- Co2RuNi in Cmmm: MACE-MPA-0 (machine-learned potential) volume 11.9 Å³ per atom
- ordered Zr0.5Ti0.5Si2 in F222, +1.6% biaxial strain in the (010) plane: PET-OMat-S (machine-learned potential) volume 15.9 Å³ per atom
- MgI2 in R-3m, -1.5% biaxial strain in the (0001) plane: PET-OMat-S+D3(BJ) (machine-learned potential) volume 32.7 Å³ per atom [expt.: unstrained MgI2 (P-3m1): volume 34.18 Å³/atom (150 K, diffraction)]
- ordered Sn0.25Ge0.75 in P-3m1, +1.5% biaxial strain in the (0001) plane: GFN1-xTB (tight binding) volume 26.8 Å³ per atom
- cubic CrN: PBEsol (remark: not the ground state) volume 8.4 Å³ per atom [expt.: volume 8.92 Å³/atom (diffraction)]
- PtCu in P3m1, +1.5% biaxial strain in the (0001) plane: MEAM (force field) volume 13.9 Å³ per atom
- beta-NiZn in Pm-3m: PBE volume 12.1 Å³ per atom [expt.: volume 12.30 Å³/atom (diffraction)]
- La2CoAlO6 in P4/mmm: PBE volume 11.1 Å³ per atom
- Zr2Nb2MoC5 in R-3m, +3% biaxial strain in the (11-20) plane: PBE volume 12.2 Å³ per atom
- Cu3Au-type SnPd3: MACE-MPA-0 (machine-learned potential) volume 16.7 Å³ per atom [expt.: volume 15.61 Å³/atom (diffraction)]
- Ag3VO4 in I-42m: PBE volume 15.8 Å³ per atom [expt.: Ag3VO4 (C2/c): volume 14.58 Å³/atom (100 K, diffraction)]
- NaTl2Bi in Fm-3m: PBEsol volume 29.4 Å³ per atom
- TaVSi4 in P2, +1% biaxial strain in the (001) plane: LDA volume 13.4 Å³ per atom
- Zr3N2 in R-3c, -1.5% biaxial strain in the (10-10) plane: r2SCAN volume 14.2 Å³ per atom
- Y2Sc2AlN5 in Cm, -3.6% uniaxial strain along [100]: PBEsol volume 11.9 Å³ per atom
- NbSiC2 in R3m: PET-OMAD-S (machine-learned potential) volume 12.2 Å³ per atom
- Ca3Zr2S4Te3 in I4mm: PBE volume 29.6 Å³ per atom
- ZrGe3O8 in Immm: rigid-ion Morse (force field) volume 10.3 Å³ per atom
- CdHgBr2I2 in P-4m2: PET-OMAD-S+D3(BJ) (machine-learned potential) volume 33.5 Å³ per atom
- PtNi3 in P2/m: PBE volume 12.5 Å³ per atom
- ordered Ga0.75Al0.25N in Amm2, -1% uniaxial strain along [010]: r2SCAN volume 11.1 Å³ per atom
- Ti5SiN8 in F-43m: r2SCAN volume 10.4 Å³ per atom
- Eu2NdCd11 in Immm: PBE+U volume 26.1 Å³ per atom
- CdFeO2 in Pmmm: PET-OMat-S (machine-learned potential) (remark: doubtful) volume 12.3 Å³ per atom
- Ca6MgTl in R-3m, +1.5% biaxial strain in the (0001) plane: SevenNet-l3i5 (machine-learned potential) volume 35.4 Å³ per atom
- In4Ga2Sb3As3 in Cm: PBE+D3(BJ) volume 29.9 Å³ per atom
- cubic HfH2: PBE volume 8.8 Å³ per atom [expt.: HfH2 (I4/mmm): volume 8.77 Å³/atom (diffraction)]
- Cu3O2Se in P-6m2, at 7.5 GPa: PBEsol volume 12.6 Å³ per atom
- Co5Rh in Pmm2: MACE-MPA-0 (machine-learned potential) volume 11.6 Å³ per atom
- ilmenite NaSbO3 in R-3: CHGNet 0.3.0 (machine-learned potential) volume 13.6 Å³ per atom [expt.: volume 12.92 Å³/atom (diffraction)]
- Mo3AlC2 in P63/mmc: PBEsol volume 12.2 Å³ per atom
- brookite TiO2 in Pbca, -0.8% biaxial strain in the (010) plane: GFN1-xTB (tight binding) volume 9.5 Å³ per atom [expt.: unstrained TiO2 (Pbca): volume 10.72 Å³/atom (diffraction)]